crystal & symmetry & case & method & result & measured \\
\hline
Cs2AgBiCl6 double perovskite & Fm-3m & -0.75% biaxial strain in the (001) plane & DSH & calculated lowest direct band-gap energy E_dir 5.011 eV & - \\
C4HN5 & #14 & under uniaxial strain of +0.5% in the [100] direction & evGW0@r2SCAN & calculated lowest direct band-gap energy E_dir 7.211 eV & - \\
PAt3 & #148 & -0.75% biaxial strain parallel to (0001) & HSE06+D3(BJ) & calculated lowest direct band-gap energy E_dir 2.271 eV; hole effective mass (harmonic mean over directions) 0.894 m0 & - \\
Ca3SiN3 & #148 & constrained to the Sr3SiN3 lattice & DFT-HSE06 & calculated lowest direct band-gap energy E_dir 1.337 eV & - \\
AuMgRbTe2 & #67 & - & MS2 & calculated lowest direct band-gap energy E_dir 2.420 eV & - \\
hafnium diselenide & #166 & - & DFT (LDA) & calculated lowest direct band-gap energy E_dir 1.296 eV & HfSe2 (1T, P-3m1): smallest direct gap = 2.02 eV (reflectivity) \\
SnZrHfS3Se3 & #8 & constrained to the HfZrTiS3Se3 lattice & PBE0 & calculated lowest direct band-gap energy E_dir 2.039 eV; median energy of optical excitations 5.810 eV & - \\
PbGeAs2 & I-42d & - & M06-2X & calculated lowest direct band-gap energy E_dir 2.398 eV; median energy of optical excitations 4.582 eV & - \\